Crystal  Symmetry  Case  Theory  Result  lab value
Al4C4Si  Pnma, #62  compare: mixture  LDA  volume in the local-density approximation 10.93 A^3/atom; E_f (LDA) -0.144 eV per atom  Al4C4Si (P63mc): volume 11.20 Å³/atom (298 K, diffraction)
InS2Tl  R-3m, #166  -  r2SCAN  D_calc 6.56 g/cc; E_compound − E_competing phases -18 meV atom⁻¹; cohesive energy (E_coh) 3.30 eV per atom  -
Br2Te  P1, #1  scheme: MBD, parts: chains  HSE06+MBD  interchain binding energy (HSE06+MBD) 104 meV/Å  -
GaHf2  I4/mcm, #140  -  r2SCAN  total magnetic moment per atom 0.00 μB/atom  -
CdSnSbP  I212121  -  r2SCAN+rVV10  formation energy -0.06 eV per atom  -
Ag3GeTe4  I-42m, #121  -  r2SCAN+rVV10  bulk elastic modulus 49 GPa  -
N3W2(13-2) slab  Cm, #8  -  r2SCAN  E_surf 2.61 J m⁻²  -
La3Ni4Si4(015) slab  Immm, #71  without spin polarization  r2SCAN  WF 3.66 eV  -